When rock-salt EuTe (Fm-3m) is calculated with r²SCAN+D4 (remark: without LO-TO splitting), the highest phonon wavenumber at q = 0 (without LO–TO splitting) is 113 cm⁻¹. In the lab, EuTe (Fm-3m) shows a highest zone-centre phonon of 110 cm⁻¹ (at 5 K, by far-infrared transmission, on a film).
When sulvanite Cu3VS4 (P-43m) is calculated with BLYP (remark: without LO-TO splitting), the highest phonon wavenumber at q = 0 (without LO–TO splitting) is 417 cm⁻¹.
When rock-salt silver bromide is calculated with LAK (remark: without LO-TO splitting), the highest phonon wavenumber at q = 0 (without LO–TO splitting) is 74 cm⁻¹. Measurements on AgBr (Fm-3m) find a highest zone-centre phonon of 85 cm⁻¹ (25 K, far-infrared reflection).
When rock-salt strontium oxide (Fm3̄m) is calculated with MS2 (remark: without LO-TO splitting), the highest phonon wavenumber at q = 0 (without LO–TO splitting) is 224 cm⁻¹. Experimentally, SrO (Fm-3m) has a highest zone-centre phonon of 227 cm⁻¹ (infrared dielectric response).
When tetragonal copper(II) metaarsenite (P4₂/mbc) is calculated with BEEF-vdW (remark: without LO-TO splitting), the highest phonon wavenumber at q = 0 (without LO–TO splitting) is 716 cm⁻¹. In the lab, it shows a highest zone-centre phonon of 810 cm⁻¹ (micro-Raman).
When rock-salt TiN (Fm-3m) is calculated with r²SCAN+D4 (remark: without LO-TO splitting), the highest phonon wavenumber at q = 0 (without LO–TO splitting) is 530 cm⁻¹.
When zinc telluride is calculated with HSEsol (remark: without LO-TO splitting), the highest phonon wavenumber at q = 0 (without LO–TO splitting) is 183 cm⁻¹. In experiments on ZnTe (F-43m), the highest zone-centre phonon is 177 cm⁻¹ (zinc blende, single crystal, 300 K, off-resonance Raman).
When scheelite-type lead molybdate is calculated with PBEsol, harmonic, on the crystal relaxed again in that (remark: without LO-TO splitting), the highest phonon wavenumber at q = 0 (without LO–TO splitting) is 867 cm⁻¹. Measurements on it find a highest zone-centre phonon of 866 cm⁻¹ (powder, Raman).
We ran optB86b-vdW on zinc-blende ZnS (remark: without LO-TO splitting) and found that its highest phonon wavenumber at q = 0 (without LO–TO splitting) is 270 cm⁻¹. Measurements on ZnS (F-43m) find a highest zone-centre phonon of 277 cm⁻¹ (Raman scattering at room temperature).
We ran revPBE on spinel zinc gallate (Fd3̄m) (remark: without LO-TO splitting) and found that its highest phonon wavenumber at q = 0 (without LO–TO splitting) is 647 cm⁻¹. When it is measured, the highest zone-centre phonon is 706 cm⁻¹ (powder, Raman).
We ran BEEF-vdW on orthorhombic caesium sulfate (remark: without LO-TO splitting) and found that its highest phonon wavenumber at q = 0 (without LO–TO splitting) is 1082 cm⁻¹.
When spinel cadmium chromite (Fd3̄m) is calculated with vdW-DF-cx (remark: without LO-TO splitting), the highest phonon wavenumber at q = 0 (without LO–TO splitting) is 658 cm⁻¹. Measurements on it find a highest zone-centre phonon of 647 cm⁻¹ (cubic spinel, single crystal, 290 K, Raman scattering).